Computed values

Task: estimate the MACE-MPA-0 (machine-learned potential) result for Pb2CGe (P63mc) (+3.6% uniaxial deformation along [1-100], cell otherwise fixed).
Answer: E(ε) − E(0) 7.119 meV atom⁻¹ and σ (uniaxial, tension positive) 2.495 GPa

Task: estimate the DFT-HSE06 result for Al3As2Sb (P3m1).
Answer: calculated minimum vertical band gap 1.400 eV

Q: What does rev-vdW-DF2 give for GaB7N8 (Imm2)?
A: The calculated energy band gap is 1.1 eV.

Task: estimate the DFT-PBEsol result for ZrTiS4 (I-4m2) ((110)-plane biaxial strain: -1%).
Answer: atomic volume 21 A^3/atom

Q: What does DFT-HSE06 give for NiPS3 (nickel phosphorus trisulfide) (C2/m) ((001)-plane biaxial strain: +1%)?
A: The calculated minimum vertical band gap is 2.942 eV and the largest local magnetic moment (spin contribution) is 1.475 Bohr magnetons.
Experimentally, unstrained NiPS3 (C2/m) has an ordered moment of 1.05 μB (for Ni, by neutron diffraction). Experimentally, unstrained NiPS3 (monoclinic, C2/m) has a band gap of 1.6 eV (approximate).

Q: What does DFT-PBEsol give for Ba2ScNbO6 (Amm2) (remark: doubtful)?
A: The harmonic average of the effective mass of holes over crystal directions is 1.630 m₀.

Q: What does DFT-PBEsol give for SbAlP2 (Cm)?
A: The ρ_calc is 3.642 g/cm3, the avg. NN distance rNN is 2.420 angstrom, the lattice parameter along the a axis is 14.55 angstrom, the lattice parameter b is 3.855 angstrom, the lattice parameter c is 8.301 angstrom and the interaxial angle β in the conventional cell is 124.4 degrees.

Task: estimate the DFT-PBE result for BaZnNF (P4/nmm).
Answer: bulk elastic modulus 70 GPa